Calculated properties

SevenNet-l3i5 (machine-learned potential) run on trigonal BrMg2P (P3m1), -3.6% biaxial strain in the (0001) plane, other dimensions held finished: minimum optical phonon frequency ω_min at the Γ point (imaginary modes negative) = 79.80 cm^-1
PBE+D3(BJ) run on NbWSn2S8 (Cm), +1% uniaxial strain along [100] finished: unit cell dimension a = 12.37 angstrom, b = 6.828 angstrom, cell length c = 6.238 angstrom, volumetric mass density = 5.186 g/cc, ⟨d_NN⟩ = 2.444 angstrom, min. W–1NN distance = 2.360 angstrom
r2SCAN run on tetragonal AlO6Pb2Ta (P4/mmm) finished: average volume per atom = 12.1 Å³/atom
PBE run on In2GaAlN4 (Pc), +1.6% biaxial strain in the (001) plane finished: theoretical direct gap E_g,dir = 0.601 eV
PBE run on orthorhombic Ge5Si3Sn2 (Imm2), +2% biaxial strain in the (001) plane finished: theoretical bandgap energy = 0.00 eV
r2SCAN run on monoclinic Ag4SeTe (Pc) finished: average volume per atom = 21.8 Å³/atom
r2SCAN run on monoclinic Cd4MgO8Zn3 (Pm), -1.2% uniaxial strain along [001] finished: conduction-band effective mass = 0.15 m_0
LDA run on rhombohedral CHf4N4Zr (R3m), -2% biaxial strain in the (0001) plane finished: near-Fermi-level density of states (DOS, window half-width ≈ 0.2 eV) = 0.290 states/eV per atom
LDA run on rhombohedral MgO2Zn (R3m) finished: minimum optical phonon frequency ω_min at the Γ point (imaginary modes negative) = 75.80 cm^-1, mean electronic dielectric constant ε_∞ = 3.810, isotropically averaged refractive index n(λ → ∞) = 1.952
PBEsol run on hexagonal silver arsenide (Ag3As) (P63cm), +4.5% biaxial strain in the (0001) plane finished: out-of-plane strain normal to (0001) = -3.959 %
PW91 run on rocksalt zirconium nitride finished: average volume per atom = 12.2 Å³/atom; vs expt.: volume = 11.99 Å³/atom (diffraction)
PBE+D3 run on orthorhombic AsGa3InP3 (Amm2) finished: average volume per atom = 22.9 Å³/atom